Task: estimate the PET-OMAD-S (machine-learned potential) result for Ga₅PSb₄ (space group P4/mmm) (remark: doubtful: it relaxed to a cell whose proportions differ from the given one's by over 8%; without LO-TO splitting).
Answer: highest-frequency Γ mode without LO–TO splitting 172 cm⁻¹

Task: estimate the PET-MAD-S 1.6+D3(BJ) (machine-learned potential) result for InAl₂Bi₃ (space group I4̄m2) (remark: without LO-TO splitting).
Answer: highest-frequency Γ mode without LO–TO splitting 310 cm⁻¹

Task: estimate the PBEsol result for trigonal Te (space group P3121) (-0.75% uniaxial strain along [11-20]) (remark: without LO-TO splitting).
Answer: highest-frequency Γ mode without LO–TO splitting 125 cm⁻¹
When unstrained Te (crystalline tellurium, P3121) is measured, the highest zone-centre phonon is 142 cm⁻¹ (Raman scattering).

Q: What does r2SCAN+SOC give for ZnSnP₂ (space group P4̄m2) (remark: without LO-TO splitting)?
A: The highest-frequency Γ mode without LO–TO splitting is 336 cm⁻¹.

Q: What does PET-MAD-S 1.6 (machine-learned potential) give for CsCl-type YCu (fixed YZn cell) (remark: without LO-TO splitting)?
A: The highest-frequency Γ mode without LO–TO splitting is 116 cm⁻¹.

Task: estimate the MACE-MPA-0+D3(BJ) (machine-learned potential) result for SnSiO₄ (space group F4̄3m) (remark: without LO-TO splitting).
Answer: highest-frequency Γ mode without LO–TO splitting 1045 cm⁻¹

Q: What does PET-OMAD-S (machine-learned potential) give for GeSi₄C₅ (space group R3m) (remark: without LO-TO splitting)?
A: The highest-frequency Γ mode without LO–TO splitting is 892 cm⁻¹.

Q: What does PBE+D3(BJ) give for 2H-WSSe (+3% [11̄00]/[112̄0] shear strain) (remark: without LO-TO splitting)?
A: The highest-frequency Γ mode without LO–TO splitting is 416 cm⁻¹.
Experiment gives WSSe (Janus 2H-type monolayer, P3m1) a highest zone-centre phonon of 423 cm⁻¹ (monolayer, 10 K, Raman).

Task: estimate the PBEsol result for MoCoAl₂ (space group P4/mmm) (remark: without LO-TO splitting).
Answer: highest-frequency Γ mode without LO–TO splitting 373 cm⁻¹

Task: estimate the MACE-MPA-0 (machine-learned potential) result for AlAgO₃ (space group Pm3̄m) (remark: without LO-TO splitting).
Answer: highest-frequency Γ mode without LO–TO splitting 666 cm⁻¹

Q: What does PET-OMAD-S (machine-learned potential) give for ZnO (space group P42/mnm) (remark: without LO-TO splitting)?
A: The highest-frequency Γ mode without LO–TO splitting is 567 cm⁻¹.
Measurements on ZnO (P63mc) find a highest zone-centre phonon of 552 cm⁻¹ (the silent B1 mode, at 10 K, by inelastic neutron scattering, on a single crystal).

Q: What does RPBE give for cubic Laves phase SrPd2 (space group Fd-3m) (remark: without LO-TO splitting)?
A: The highest-frequency Γ mode without LO–TO splitting is 185 cm⁻¹.

Task: estimate the PET-OMat-S (machine-learned potential) result for WMoSi4 (space group P2) (remark: without LO-TO splitting).
Answer: highest-frequency Γ mode without LO–TO splitting 429 cm⁻¹

Q: What does PBE give for HfVN₂ (space group P6̄m2) (remark: without LO-TO splitting)?
A: The highest-frequency Γ mode without LO–TO splitting is 642 cm⁻¹.

Task: estimate the PBE+D3(BJ) result for Al₈Se₅S₃ (space group P3m1) (fixed Ga₈Se₅S₃ cell) (remark: without LO-TO splitting).
Answer: highest-frequency Γ mode without LO–TO splitting 472 cm⁻¹

Task: estimate the PET-OMat-S+D3(BJ) (machine-learned potential) result for HfPtSi (space group Pnma) (+1% biaxial strain in the (001) plane) (remark: without LO-TO splitting).
Answer: highest-frequency Γ mode without LO–TO splitting 388 cm⁻¹

Q: What does PBEsol give for ThO₂ (space group Fm3̄m) (-2% (001) biaxial strain) (remark: without LO-TO splitting)?
A: The highest-frequency Γ mode without LO–TO splitting is 483 cm⁻¹.
Measurements on ThO2 (Fm-3m) find a highest zone-centre phonon of 466 cm⁻¹ (by Raman spectroscopy, on a single crystal).

Q: What does PET-OMAD-S (machine-learned potential) give for Cd₃PAs (space group Cmme) (remark: without LO-TO splitting)?
A: The highest-frequency Γ mode without LO–TO splitting is 249 cm⁻¹.

Task: estimate the EAM (force field) result for FeCoPtNi (space group Pmmm) (remark: without LO-TO splitting).
Answer: highest-frequency Γ mode without LO–TO splitting 278 cm⁻¹

Task: estimate the PBEsol result for wurtzite SiC (starting prototype: wurtzite) (remark: without LO-TO splitting).
Answer: highest-frequency Γ mode without LO–TO splitting 826 cm⁻¹
In the lab, SiC (3-layer polytype, F-43m) shows a highest zone-centre phonon of 795 cm⁻¹ (Raman).

Q: What does rev-vdW-DF2 give for Al2TeSe (space group P63mc) (remark: without LO-TO splitting)?
A: The highest-frequency Γ mode without LO–TO splitting is 435 cm⁻¹.

Task: estimate the PET-MAD-S 1.6 (machine-learned potential) result for SnSi₅ (space group P3m1) (remark: without LO-TO splitting).
Answer: highest-frequency Γ mode without LO–TO splitting 494 cm⁻¹

Q: What does SevenNet-l3i5 (machine-learned potential) give for LiTaO₃ (space group R3̄c) (remark: without LO-TO splitting)?
A: The highest-frequency Γ mode without LO–TO splitting is 886 cm⁻¹.

Task: estimate the TPSS result for AuCu3-type LaBi₃ (remark: without LO-TO splitting).
Answer: highest-frequency Γ mode without LO–TO splitting 102 cm⁻¹